First-principles data

Crystal & Symmetry & Case & Functional & Remark & Result & measured \\
\hline
tetragonal Fe$_2$MnTi$_3$ & P4/mmm, No. 123 & under 2 GPa pressure & DFT (r2SCAN) & - & lowest zone-centre optic mode frequency (negative when imaginary) 132.7 cm⁻¹ & - \\
trigonal Al$_6$NP$_5$ & P3m1, No. 156 & - & PET-MAD-S 1.6 (machine-learned potential) & - & lowest zone-centre optic mode frequency (negative when imaginary) 69.42 cm⁻¹ & - \\
monoclinic AsB$_2$In$_2$P$_3$ & Pm, No. 6 & - & DFT (PBEsol) & - & Θ$_D$ (elastic) 398.4 K & - \\
orthorhombic MnTe & Cmc2$_1$, No. 36 & - & hybrid DFT (HSE06) & - & largest single-site spin moment (m$_{max}$) 4.407 μB & MnTe (NiAs type, P63/mmc): ordered moment = 5 μB (for Mn) \\
tetragonal Hf$_2$MoRu & P4/mmm, No. 123 & - & LAK & doubtful: it includes the strain energy of another functional's geometry & E$_{form}$ -0.4 eV per atom & - \\
orthorhombic KNa$_2$P & Immm, No. 71 & - & hybrid DFT (HSE06) & - & theoretical band-gap energy 1.7 eV & - \\
tetragonal ordered RhIn$_{0.2}$Al$_{0.8}$ & P4/mmm, No. 123 & - & MACE-MPA-0 (machine-learned potential) & - & bulk modulus K 181 GPa & - \\
MnP-type PdSn & - & - & MACE-MPA-0 (machine-learned potential) & - & E$_{form}$ -0.5 eV per atom & - \\
hexagonal BeNaP & P$\bar{6}$m2, No. 187 & - & DFT (PBEsol) & doubtful: two programs disagree under PBEsol & average lattice thermal conductivity at room temperature 13.76 W m-1 K-1; phonon thermal conductivity κ$_{ph}$ in the plane normal to c at room temperature 17.90 W m-1 K-1; c-axis phonon thermal conductivity κ$_{ph}$ at room temperature 5.484 W m-1 K-1; κ$_l$,avg (300 K, no isotope scattering) 13.76 W m-1 K-1 & - \\
rhombohedral F$_6$NiRh & R$\bar{3}$, No. 148 & biaxially strained by +2.4% in the (0001) plane & DFT (LDA) & - & mean density of states in a window of roughly ±0.2 eV centred on E$_F$ 0.828 states/eV per atom; spin polarisation of the electronic states near the Fermi level -52.86 %; largest single-site spin moment (m$_{max}$) 1.675 μB & - \\
monoclinic ordered Zr$_{0.5}$Ti$_{0.5}$Se$_2$ & P2/m, No. 10 & biaxially strained by -3% in the (100) plane & vdW-DF2 & - & mean density of states in a window of roughly ±0.2 eV centred on E$_F$ 0.182 states/eV per atom; energy relative to the unstrained structure 19.05 meV atom⁻¹; direction-averaged in-plane stress σ$_{ip}$ (positive for tension) -3.825 GPa & - \\
orthorhombic Al$_4$CO$_4$ & Cmc2$_1$, No. 36 & uniaxial strain ∥ [001]: +2.25% & hybrid DFT (HSE06) & - & distance from C to its farthest first-shell neighbor 1.962 Å; average transverse strain -0.644 % & - \\
tetragonal MgSe$_4$SiTl$_2$ & I$\bar{4}$2m, No. 121 & biaxially strained by +1% in the (001) plane & DFT (PBEsol) & - & average volume per atom 26 Å³/atom & - \\
cubic NiPt$_3$Si$_8$ & Pm$\bar{3}$m, No. 221 & - & DFT (LDA) & without LO-TO splitting & top zone-centre optical mode 415 cm⁻¹ & - \\
HfSn3S6Te2 & P3m1 & - & optPBE-vdW & - & E$_{form}$ -0.6 eV per atom & - \\
In3Ga2AlP2As4 & P1 & - & DFT (PBEsol) & - & bulk modulus K 66 GPa & - \\
MgO$_3$Si post-perovskite & Cmcm, No. 63 & +1.12% [010]/[100] shear strain & PBEsol+D3(BJ) & - & energy relative to the unstrained structure 0.337 meV atom⁻¹; shear stress σ$_s$ 1.195 GPa & - \\
orthorhombic PtSi$_2$Ti$_2$ & Immm, No. 71 & - & HSEsol & - & mean density of states in a window of roughly ±0.2 eV centred on E$_F$ 0.492 states/eV per atom & - \\
monoclinic Hf$_2$PTe$_2$ & C2/m, No. 12 & - & r²SCAN+D3(BJ) & - & mean density of states in a window of roughly ±0.4 eV centred on E$_F$ 0.295 states/eV per atom & - \\
monoclinic ordered Ga$_{0.25}$Al$_{0.75}$N & C2/m, No. 12 & biaxially strained by -3% in the (001) plane & DFT (PBEsol) & - & theoretical band-gap energy 3.0 eV & Ga0.25Al0.75N (alloy, wurtzite, P63mc): band gap = 5.25 eV (film, 300 K, deep-UV photoluminescence) \\
tetragonal AsK$_2$Mg$_2$P & P4mm, No. 99 & superlattice with a 1 + 1 repeat & DFT (PBEsol) & - & average volume per atom 25 Å³/atom & - \\
monoclinic SSe$_5$Te$_2$W$_4$ & Cm, No. 8 & - & r²SCAN+rVV10 & - & maximum phonon frequency at Γ (simulation cell) 388.2 cm⁻¹; mixing energy relative to W$_2$S$_3$Te and W$_2$Se$_3$Te in the Imm2 structure 4.956 meV atom⁻¹ & - \\
tetragonal N$_2$SiZn & I$\bar{4}$2d, No. 122 & +2% biaxial (110) strain at constant perpendicular cell length & DFT (r2SCAN) & - & static k value 10 & - \\
rhombohedral CdS$_3$Te$_2$Zn$_4$ & R3m, No. 160 & biaxially strained by +1.5% in the (11$\bar{2}$0) plane & DFT (PBEsol) & - & energy relative to the unstrained structure 3.546 meV atom⁻¹; direction-averaged in-plane stress σ$_{ip}$ (positive for tension) 1.596 GPa & - \\
trigonal ordered InP$_{0.5}$As$_{0.5}$ & P3m1, No. 156 & +2.4% biaxial (0001) strain at constant perpendicular cell length & DFT (PBEsol) & without LO-TO splitting & top zone-centre optical mode 306 cm⁻¹ & - \\
VZn2 & P6/mmm & on the lattice of VCu2 & DFT (r2SCAN) & - & average nearest-neighbor distance ⟨d$_{NN}$⟩ 2.397 Å; mean distance between the zinc site and the 11 closest atoms 2.551 Å & - \\
ScAlO3 & P21/m & -1.5% biaxial strain in the (100) plane & DFT (PBEsol) & - & energy relative to the unstrained structure 4.075 meV atom⁻¹; direction-averaged in-plane stress σ$_{ip}$ (positive for tension) -3.716 GPa & - \\
Pt2CuAl & I4/mmm & - & hybrid DFT (HSE06) & doubtful: it includes the strain energy of another functional's geometry & relative energy vs. the P4/mmm polymorph -19.33 meV atom⁻¹ & - \\
rhombohedral As$_2$CdK$_4$ & R$\bar{3}$m, No. 166 & - & DFT (PBEsol) & - & CBM effective mass 0.23 m_e & - \\
hexagonal CaPPt & P$\bar{6}$m2, No. 187 & - & WC & - & average volume per atom 20 Å³/atom & - \\
orthorhombic LaPdRhY & Amm2, No. 38 & - & HISS & - & mean density of states in a window of roughly ±0.2 eV centred on E$_F$ 0.533 states/eV per atom; mean magnitude of the group velocity on the Fermi surface 4.904 10⁵ m/s & - \\
monoclinic Sc$_6$SiSn$_2$Te$_3$ & C2/m, No. 12 & - & DFT (r2SCAN) & without LO-TO splitting & top zone-centre optical mode 294 cm⁻¹ & - \\